Calculated properties

* monoclinic Al1 N8 Sc6 Y1 [C2/m, No. 12], -0.8% uniaxial strain along [001]: DFT-PBE strain energy 0.784 meV per atom, uniaxial stress (tension positive) -2.609 GPa
* α-cristobalite silica: revPBE cell volume per atom 15.8 Å3/atom; vs observed: volume 14.27 Å³/atom (296 K, diffraction)
* TiVNbN3 [P3m1]: PET-OMat-S (machine-learned potential) incompressibility 273 GPa
* AgYO2 [P63/mmc], -0.5% biaxial strain in the (11-20) plane: DFT-PBEsol lowest zone-center optical phonon frequency (negative if imaginary) 27.14 cm⁻¹, orientationally averaged electronic relative permittivity εr,∞ 5.129, directionally averaged long-wavelength refractive index 2.265
* SnGeSe4, sheet, +2.4% biaxial strain in its plane: HSEsol EA 5.58 eV
* monoclinic Ga2 In2 P3 Sb1 [Cm, No. 8]: PET-OMat-S (machine-learned potential) GH 30.63 GPa, Young's modulus E in the Hill approximation 77.76 GPa
* CuPt-type InGaAs2: DFT (LDA) formation energy per atom -0.24 eV atom⁻¹
* orthorhombic Hf3 O8 W1 [Amm2, No. 38]: PW91 (remark: doubtful: it includes the strain energy of another functional's geometry) formation energy per atom -2.93 eV atom⁻¹